{"compound": "KAuCl4", "space_group": "P21/c", "system": "+1.6% uniaxial strain along [010]", "observed": "unstrained KAuCl4 (P21/c): volume 27.61 Å³/atom (diffraction)", "method": "r2SCAN", "atomic volume [Å^3/atom]": 28.4}
{"compound": "Ta7Fe6", "space_group": "R-3m", "method": "MACE-MPA-0 (machine-learned potential)", "ΔH_f [eV atom⁻¹]": -0.18}
{"compound": "CrV3P4", "space_group": "Pm", "system": "(001) biaxial strain, ε_∥ = +2%, ε_⊥ = 0", "method": "HSEsol", "density of electronic states g(E) within roughly 0.2 eV on either side of the Fermi level [states/eV per atom]": 0.389, "energy relative to the unstrained structure [meV per atom]": 12.57, "avg. in-plane stress (+ = tension) [GPa]": 7.775}
{"compound": "ordered Zr0.5Ti0.5B", "space_group": "P2_1/c", "system": "cell parameters taken from TiVB2", "method": "r2SCAN", "density of electronic states g(E) within roughly 0.4 eV on either side of the Fermi level [states/eV per atom]": 0.470}
{"compound": "KNaBeGeCl6", "space_group": "R3", "system": "-2% isotropic strain within the (0001) plane", "method": "HSE06", "computed minimum vertical band gap [eV]": 5.435, "energy relative to the unstrained structure [meV per atom]": 1.409, "avg. in-plane stress (+ = tension) [GPa]": -0.349}
{"compound": "Na2LaSbTe3S", "space_group": "Pm", "method": "rVV10", "remark": "doubtful", "CBM effective mass [mₑ]": 0.25}
{"compound": "Sc6S2OSe6", "space_group": "Imm2", "method": "SevenNet-0 (machine-learned potential)", "lowest q = 0 optical phonon frequency ν_opt (minus sign if imaginary) [cm-1]": 51.15}
{"compound": "CePtSi", "space_group": "P6_3/mmc", "method": "PBEsol", "Hill-averaged shear modulus G_H [GPa]": 43.91, "VRH Young's modulus [GPa]": 117.9, "C11 [GPa]": 231.8, "C12 [GPa]": 140.2, "C13 [GPa]": 89.56, "C33 [GPa]": 121.9}